Simulation summary

[DFT-PBEsol] Au, (111) plane strained biaxially by -3%: electronic density of states near the Fermi level (within about 0.2 eV) = 0.279 states/eV per atom, average v_F = 13.60 10⁵ m/s, orientationally averaged unscreened plasma frequency = 9.041 eV, basal-plane Drude plasma energy ħω_p = 9.139 eV, ħω_p,c = 8.842 eV, directionally averaged resistivity–mean free path product = 8.261 10⁻¹⁶ Ω m² [measured: unstrained Au (Fm-3m): plasma energy = 9 eV (Drude, interband term separate), plasma energy = 9.03 eV (Drude fit by eye to infrared optical constants)]
[PET-OMat-S (machine-learned potential)] AgYS2 [P2_12_12_1, no. 19]: V/N = 22 A^3/atom